Computed values

PBEsol0 run on rhombohedral MgZn₄O₅ (R3m, No. 160), (0001) plane strained biaxially by -0.5% finished: theoretical E_gap = 3.32 eV [experimental value: Mg0.2Zn0.8O (wurtzite, P63mc): band gap = 3.58 eV (film, 300 K, UV-Vis transmittance and reflectance)]
r²SCAN run on AlInGa6Sb8 (F-43m), +1% biaxial strain in the (110) plane finished: crystallographic density Dx = 5.281 g/cm³, mean distance to the closest neighbouring atom = 2.678 Å, shortest bond length from In to its first coordination sphere = 2.781 Å, longest In–X distance (X = first-shell neighbor) = 2.789 Å, strain along the (110) plane normal = -0.541 %